First-principles data

InGaSb2 (P3m1); PBE+D4; volume per atom 32.1 Å³/atom
L12 Ni3Fe; EAM (force field); volume per atom 10.4 Å³/atom [experiment: volume 11.14 Å³/atom (diffraction)]
AgAl (R-3m); EAM (force field); volume per atom 16.7 Å³/atom [experiment: volume 17.18 Å³/atom (diffraction)]
Cu2GaAlO4 (Pnnm); SevenNet-0 (machine-learned potential); volume per atom 10.8 Å³/atom